Simulation summary

## CaCuOS (Pmmm, no. 47)
GGA-PBE results
atomic volume: 17 Å³ per atom

## fcc NiH
revPBE results
remark: doubtful
density of electronic states g(E) within roughly 0.2 eV on either side of the Fermi level: 0.434 states/eV per atom

## MnZnOS (P3m1, no. 156), under uniaxial strain of -2.25% in the [0001] direction, other dimensions fixed
GGA-PBE results
magnetization M: 1.2 μ_B/atom

## Ga<sub>4</sub>SeTe<sub>5</sub> (Cm, no. 8), at 4 GPa
r2SCAN+D3(BJ) results
cell parameter a: 14.93 Å
unit-cell parameter b: 3.845 Å
unit-cell edge length c: 8.597 Å
ρ: 6.738 g cm⁻³
⟨d<sub>NN</sub>⟩: 2.656 Å
⟨d<sub>NN</sub>⟩ (Ga site, 5-fold coordination): 2.727 Å

## Ba<sub>2</sub>HfZrO<sub>6</sub> (Fm-3m, no. 225)
GGA-PBE results
atomic volume: 15 Å³ per atom

## VNbC<sub>2</sub> (P4/mmm, no. 123), in the TaNbC<sub>2</sub> lattice
GGA-PBE results
single-crystal elastic constant C13: 84.82 GPa
single-crystal elastic constant C33: 416.6 GPa
single-crystal elastic constant C44: 154.9 GPa
Voigt-Reuss-Hill Poisson ratio ν<sub>VRH</sub>: 0.183
polycrystalline longitudinal sound velocity: 8.132 km/s
transverse sound velocity v<sub>t</sub> of the polycrystalline aggregate: 5.066 km/s

## BaSrNb<sub>2</sub>O<sub>6</sub> (P4/mmm, no. 123), (100)-plane biaxial strain: +2%
GGA-PBE results
remark: doubtful
strain-induced change in total energy: 12.09 meV per atom

## GeSi<sub>4</sub> (Cm, no. 8), (100)-plane biaxial strain: +1%
PBE0@PBE results
calculated E<sub>g</sub>: 1.6 eV
expt.: Si0.8Ge0.2 (alloy, amorphous): optical gap = 1.62 eV (film, hydrogenated (a-Si1-xGex:H), glow discharge)

## Nb<sub>2</sub>Se<sub>3</sub> (P2<sub>1</sub>/m, no. 11), uniaxial strain ∥ [100]: +2.4%
GFN1-xTB (tight binding) results
atomic volume: 18 Å³ per atom
expt.: unstrained Nb2Se3 (P21/m): volume = 20.02 Å³/atom (diffraction)

## InGa<sub>4</sub>AlP<sub>6</sub> (R3, no. 146), (0001)-plane biaxial strain: -1%
HSE06@PBE results
calculated E<sub>g</sub>: 2.1 eV

## BaPbHf<sub>2</sub>O<sub>6</sub> (P4/mmm, no. 123), at 5 GPa
GLLB-SC results
remark: doubtful
m<sub>h</sub>* (harmonic average over directions): 1.515 m_0

## Ni<sub>3</sub>Ag<sub>4</sub> (I4/mmm, no. 139), in the Ni<sub>3</sub>Cu<sub>4</sub> lattice
GGA-PBEsol results
density of electronic states g(E) within roughly 0.2 eV on either side of the Fermi level: 0.733 states/eV per atom
spin polarization near E<sub>F</sub>: -41.05 %
largest atomic spin magnetic moment: 0.306 μB

## VSe (P6<sub>3</sub>/mmc, no. 194)
PET-OMat-S (machine-learned potential) results
E<sub>form</sub>: -0.5 eV/atom

## Ti<sub>4</sub>MoN<sub>5</sub> (P-6m2, no. 187)
GGA-PBEsol results
ρ: 6.207 g cm⁻³
⟨d<sub>NN</sub>⟩: 2.113 Å
cell parameter a: 2.854 Å
unit-cell edge length c: 13.55 Å
⟨d<sub>NN</sub>⟩ (Ti site, 6-fold coordination): 2.138 Å

## LiCoF<sub>4</sub> (P2<sub>1</sub>/c, no. 14), uniaxial strain ∥ [100]: -1%
GGA-PBE results
remark: not the ground state; doubtful: the gap is so narrow that the bands may be inverted
m<sub>h</sub>* (harmonic average over directions): 6.967 m_0

## Cd<sub>5</sub>ZnS<sub>5</sub>Se (P3m1, no. 156), at 1.5 GPa
GGA-PBE results
cell parameter a: 4.122 Å
unit-cell edge length c: 20.36 Å
ρ: 4.806 g cm⁻³
⟨d<sub>NN</sub>⟩: 2.516 Å
distance from zinc to the closest atom in its first coordination shell: 2.460 Å
maximum first-shell Zn–neighbour separation r<sub>max</sub>: 2.464 Å

## ZnHgSe<sub>2</sub> (P4/mmm, no. 123), at 1.5 GPa
GGA-PBE results
atomic volume: 22 Å³ per atom

## LiVF<sub>3</sub> (R-3, no. 148), (0001)-plane biaxial strain: +1%
WC results
magnetization M: 0.0 μ_B/atom

## In<sub>2</sub>GaP<sub>3</sub> (I-4m2, no. 119)
HSE06+D3(BJ) results
calculated E<sub>g</sub> (direct): 1.483 eV

## Sn<sub>2</sub>MgO<sub>3</sub> (Cmm2, no. 35)
optB86b-vdW results
calculated E<sub>g</sub>: 0.6 eV

## InGaAs<sub>2</sub> (R-3m, no. 166), (0001)-plane biaxial strain: -1.6%
PET-OMat-S (machine-learned potential) results
atomic volume: 21 Å³ per atom

## Pt<sub>3</sub>Cu<sub>2</sub>Hg<sub>3</sub> (P4mm, no. 99), (001)-plane biaxial strain: +1%
PET-MAD-S 1.6 (machine-learned potential) results
atomic volume: 17 Å³ per atom

## ZrTi<sub>3</sub>O<sub>8</sub> (P-4m2, no. 115), at 12 GPa
SevenNet-0 (machine-learned potential) results
atomic volume: 12 Å³ per atom

## WSeTe (P-3m1, no. 164)
PBE+D3(BJ) results
atomic volume: 22 Å³ per atom